aluminum antimonide AlSb, (110) surface plane, 6.5 Å thin film by RPBE -> WF 4.85 eV [expt.: work function 4.86 eV ((110) face)]